Calculated properties

- HfGe (Fm-3m): DFT (PBEsol) (remark: without LO-TO splitting) highest optical phonon frequency at Γ 228 cm-1
- orthorhombic Al1 As3 Ga2 (Imm2), (001) biaxial strain, ε = -0.8%: PET-OMat-S (machine-learned potential) (remark: without LO-TO splitting) highest optical phonon frequency at Γ 350 cm-1
- cubic Rb2 S1 (Fm$\bar{3}$m), keeping the K$_{2}$S lattice: DFT (PBE) (remark: without LO-TO splitting) highest optical phonon frequency at Γ 178 cm-1
- S2 W1, 2D slab, +0.75% in-plane biaxial strain: PET-MAD-S 1.6 (machine-learned potential) (remark: without LO-TO splitting) highest optical phonon frequency at Γ 410 cm-1
- NbMoS4 (R3m): GFN1-xTB (tight binding) (remark: without LO-TO splitting) highest optical phonon frequency at Γ 393 cm-1
- tetragonal Co7 Fe8 Pt1 (P4/mmm): SevenNet-l3i5 (machine-learned potential) (remark: without LO-TO splitting) highest optical phonon frequency at Γ 364 cm-1
- tetragonal Al3 As2 P1 (I$\bar{4}$m2): MACE-MPA-0 (machine-learned potential) (remark: without LO-TO splitting) highest optical phonon frequency at Γ 400 cm-1
- Ruddlesden-Popper Ba$_{2}$ZrO$_{4}$: DFT (PBEsol) (remark: without LO-TO splitting) highest optical phonon frequency at Γ 531 cm-1
- orthorhombic Ir1 Pt1 W2 (Pmm2): DFT (PBEsol) (remark: without LO-TO splitting) highest optical phonon frequency at Γ 192 cm-1
- cubic Co2 Hf1 (Fd$\bar{3}$m): DFT (PBE) (remark: without LO-TO splitting) highest optical phonon frequency at Γ 316 cm-1
- KYSn2O6 (I-42m): MACE-MPA-0 (machine-learned potential) (remark: without LO-TO splitting) highest optical phonon frequency at Γ 703 cm-1
- orthorhombic Ge1 O8 Si2 Sn1 (Cmm2): SevenNet-l3i5+D3(BJ) (machine-learned potential) (remark: without LO-TO splitting) highest optical phonon frequency at Γ 860 cm-1
- trigonal Al2 C4 Ta3 W3 (P$\bar{3}$m1): DFT (PBE) (remark: without LO-TO splitting) highest optical phonon frequency at Γ 690 cm-1
- trigonal Ga3 In1 Se2 Te2 (P3m1), (0001) biaxial strain, ε = -0.8%: PBE+D3(BJ) (remark: without LO-TO splitting) highest optical phonon frequency at Γ 291 cm-1
- orthorhombic Al2 Mg3 Pd3 (Pmm2): PET-OMat-S (machine-learned potential) (remark: without LO-TO splitting) highest optical phonon frequency at Γ 344 cm-1
- orthorhombic Hf1 Si4 Ti1 (F222): PET-OMat-S (machine-learned potential) (remark: without LO-TO splitting) highest optical phonon frequency at Γ 384 cm-1
- trigonal Ge1 Se1 Sr3 (P3m1): MACE-MPA-0 (machine-learned potential) (remark: without LO-TO splitting) highest optical phonon frequency at Γ 180 cm-1
- L12 TiCo$_{3}$: PET-OMat-S (machine-learned potential) (remark: without LO-TO splitting) highest optical phonon frequency at Γ 289 cm-1
- orthorhombic Ge1 Pb1 Sn2 (Pmm2): PET-MAD-S 1.6 (machine-learned potential) (remark: without LO-TO splitting) highest optical phonon frequency at Γ 208 cm-1
- GaNbC2 (P63mc), +3% biaxial strain in the (11-20) plane: MACE-MPA-0 (machine-learned potential) (remark: doubtful: it relaxed to a cell whose proportions differ from the given one's by over 8%; without LO-TO splitting) highest optical phonon frequency at Γ 515 cm-1
- cubic Bi1 F6 K1 Na2 (Fm$\bar{3}$m): DFT (PBEsol) (remark: without LO-TO splitting) highest optical phonon frequency at Γ 487 cm-1
- monoclinic Al1 Ga1 N1 P1 (Pm): MACE-MPA-0 (machine-learned potential) (remark: without LO-TO splitting) highest optical phonon frequency at Γ 556 cm-1
- tetragonal Cs2 I6 Pd1 (I4/mmm), (001) biaxial strain, ε = -0.5%: DFT (PBEsol) (remark: without LO-TO splitting) highest optical phonon frequency at Γ 212 cm-1
- rhombohedral Al4 Ga1 P5 (R3m): PET-OMat-S (machine-learned potential) (remark: without LO-TO splitting) highest optical phonon frequency at Γ 466 cm-1
- 4H-SiC (P63mc), -1.6% uniaxial strain along [0001]: GFN1-xTB (tight binding) (remark: without LO-TO splitting) highest optical phonon frequency at Γ 783 cm-1; vs experimental value: unstrained SiC (3-layer polytype, F-43m): highest zone-centre phonon = 795 cm⁻¹ (Raman)
- rhombohedral Au1 Cu1 Li4 Sb2 (R3m): optB88-vdW (remark: without LO-TO splitting) highest optical phonon frequency at Γ 377 cm-1
- monoclinic Al5 As1 N1 P3 (Cm): GFN1-xTB (tight binding) (remark: without LO-TO splitting) highest optical phonon frequency at Γ 481 cm-1
- ZrO2 (P42/nmc): r2SCAN+SOC (remark: without LO-TO splitting) highest optical phonon frequency at Γ 647 cm-1; vs experimental value: highest zone-centre phonon = 648 cm⁻¹ (tetragonal, powder, Raman spectroscopy)
- tetragonal Hf1 O4 Zr1 (P$\bar{4}$m2), keeping the HfGeO$_{4}$ lattice: DFT (PBE) (remark: without LO-TO splitting) highest optical phonon frequency at Γ 723 cm-1
- orthorhombic Ge1 Si3 (Imm2), (010) biaxial strain, ε = +1.5%: r2SCAN meta-GGA (remark: without LO-TO splitting) highest optical phonon frequency at Γ 492 cm-1; vs experimental value: Si0.75Ge0.25 (diamond-type random alloy, Fd-3m): highest zone-centre phonon = 502 cm⁻¹ (film, 300 K, Raman scattering)
- Pd1 Te2, 2D slab, +1% in-plane biaxial strain: r2SCAN meta-GGA (remark: without LO-TO splitting) highest optical phonon frequency at Γ 213 cm-1
- cubic Cs1 I1 (Pm$\bar{3}$m), keeping the CsBr lattice: LAK (remark: without LO-TO splitting) highest optical phonon frequency at Γ 97 cm-1; vs experimental value: unstrained Cs1 I1 (Pm-3m): highest zone-centre phonon = 63.71 cm⁻¹ (measured phonon dispersion)